Simulation summary

We ran PBE on orthorhombic Ti2SiGe (Pmmm, No. 47) (+1.2% (100) biaxial strain) and found that its lattice constant a is 3.628 Å, its lattice constant b is 3.836 Å, its lattice constant c is 4.500 Å, its density is 5.209 g/cm³, its mean distance to the nearest neighbour is 2.640 Å and its shortest distance from Si to its first shell of neighbours is 2.640 Å. We ran HSE06@PBE on monoclinic PbSO3 (P21/m, No. 11) and found that its calculated smallest direct gap is 4.421 eV. When hexagonal WPb2 (P6222, No. 180) is calculated with PET-OMAD-S (machine-learned potential), the formation energy is 1.04 eV per atom. We ran RPBE on tetragonal NiAl2 (I4/mmm, No. 139) (-1% (001) biaxial strain) and found that its volume is 13.5 Å³ per atom. We ran LDA on Cd7ZnS8 (P3m1) (-0.8% biaxial strain in the (11-20) plane) and found that its mean electron effective mass is 0.11 electron masses. We ran PBE0 on orthorhombic Sc2InGaN4 (Cmmm, No. 65) and found that its calculated smallest direct gap is 2.232 eV. We ran LDA on tetragonal CoNi4Si10 (I4/m, No. 87) (+2% biaxial strain in (001), no Poisson relaxation) and found that its density of states within about 0.4 eV of the Fermi level is 0.255 states/eV per atom. We ran r2SCAN on orthorhombic CoAgSi2 (Pmc21, No. 26) (-3% (100) biaxial strain) and found that its calculated band gap is 0.00 eV. We ran PBEsol on trigonal Ti2CrCN2 (P-3m1, No. 164) (-0.75% (11-20) biaxial strain) and found that its density of states within about 0.2 eV of the Fermi level is 0.303 states/eV per atom, its spin polarisation near the Fermi level is -20.32 %, its largest spin moment on one atom is 2.207 μB, its energy relative to the unstrained cell is 1.978 meV/atom and its mean in-plane stress, positive in tension is -4.507 GPa. We ran PET-OMAD-S (machine-learned potential) on MnP-type NiGe (under an applied pressure of 3 GPa) and found that its volume is 12.8 Å³ per atom. Experiment gives NiGe (Pnma) at ambient pressure a volume of 13.40 Å³/atom (diffraction). We ran PET-OMAD-S (machine-learned potential) on monoclinic Au2Ag3Pd3In2 (Pm, No. 6) (Pm ordered phase, 58% dissimilar pairs) and found that its energy relative to the Pm order with 67% unlike pairs is 5.645 meV/atom. We ran PBEsol on hexagonal Cr3TlTe3 (P63/m, No. 176) and found that its formation energy is -0.19 eV per atom. When Mg2SnGeO6 (R3) (-1% uniaxial strain along [11-20]) is calculated with PBEsol, the calculated smallest direct gap is 3.095 eV. When tetragonal RbK2Fe2F7 (I4/mmm, No. 139) is calculated with PBE+U, the lattice constant a is 4.269 Å and the lattice constant c is 21.32 Å. We ran r2SCAN on tetragonal WCrO6 (P4mm, No. 99) (at the lattice parameters of WMoO6) and found that its mean distance to the nearest neighbour is 1.743 Å and its mean distance from the Cr site to its 5 nearest neighbours is 1.768 Å. We ran PBE+D3(BJ) on orthorhombic InB5N5P (Amm2, No. 38) and found that its density is 3.405 g/cm³, its mean distance to the nearest neighbour is 1.524 Å, its lattice constant a is 6.460 Å, its lattice constant b is 2.714 Å, its lattice constant c is 15.01 Å and its mean distance from the In site to its 3 nearest neighbours is 1.968 Å. We ran MACE-MPA-0 (machine-learned potential) on tetragonal MgMnBi2 (P4/nmm, No. 129) (remark: doubtful: it relaxed to a cell whose proportions differ from the given one's by over 8%) and found that its lowest optical phonon at the zone centre (negative if imaginary) is -25.46 cm⁻¹. When AuCu3-type ScIn3 (Pm-3m, No. 221) is calculated with PBEsol, the density of states within about 0.2 eV of the Fermi level is 0.491 states/eV per atom, the shear modulus (Hill average) is 26.85 GPa, the Young's modulus (Hill average) is 70.86 GPa, the elastic constant C11 is 102.4 GPa, the elastic constant C12 is 46.88 GPa and the elastic constant C44 is 26.28 GPa. We ran GFN1-xTB (tight binding) on WMo3Se8 (Imm2) and found that its mean electron effective mass is 0.95 electron masses. We ran PBEsol on Ta2WCN2 (Amm2) (+2.4% biaxial strain in the (100) plane) and found that its calculated band gap is 0.00 eV. We ran r2SCAN on tetragonal In2O3 (P-4m2, No. 115) and found that its energy relative to the Ia-3 structure is 391.8 meV/atom. We ran PBE on Ga5PAs4 (R3m) (+1% biaxial strain in the (0001) plane) and found that its strain normal to the (0001) plane is -0.418 %. We ran revPBE on HfTiSi2 (Pmmm) and found that its density of states within about 0.2 eV of the Fermi level is 0.514 states/eV per atom and its mean Fermi velocity is 4.366 10⁵ m/s. When tetragonal Ca2ZnN2 (I4/mmm, No. 139) (uniaxial strain ∥ [110]: +2.4%) is calculated with PBE, the lowest optical phonon at the zone centre (negative if imaginary) is 136.5 cm⁻¹. We ran PBEsol on cubic diamond (C) (-1.5% axial strain along [110] at fixed cross-section) and found that its energy relative to the unstrained cell is 4.936 meV/atom and its uniaxial stress, positive in tension is -18.55 GPa. We ran PBEsol on hexagonal GaSc5N6 (P-6m2, No. 187) and found that its mean electron effective mass is 0.50 electron masses. We ran GFN1-xTB (tight binding) on Al5PAs4 (R3m) and found that its volume is 21.6 Å³ per atom. We ran PBEsol on cubic VFe2Al (Fm-3m, No. 225) (uniaxial strain ∥ [001]: -1.5%) and found that its density is 7.078 g/cm³, its mean distance to the nearest neighbour is 2.436 Å, its shortest distance from Al to its first shell of neighbours is 2.436 Å, its longest distance from Al to its first shell of neighbours is 2.436 Å and its mean transverse strain is 0.357 %. We ran AM05 on trigonal PbSrSb4O12 (P-31m, No. 162) and found that its calculated band gap is 2.46 eV. We ran PBEsol on GeSiC2 (P3m1) (P3m1 order with 38% unlike pairs) and found that its density is 4.631 g/cm³, its mean distance to the nearest neighbour is 1.912 Å, its lattice constant a is 3.159 Å and its lattice constant c is 20.70 Å. We ran GFN1-xTB (tight binding) on monoclinic SnSi5C2Ge4 (Cm, No. 8) (uniaxial strain ∥ [100]: +2.4%) and found that its volume is 19.1 Å³ per atom. When tetragonal CsNbO3 (P4mm, No. 99) is calculated with MACE-MPA-0 (machine-learned potential), the volume is 19.3 Å³ per atom. In the lab, CsNbO3 (P21/c) shows a volume of 18.67 Å³/atom (diffraction).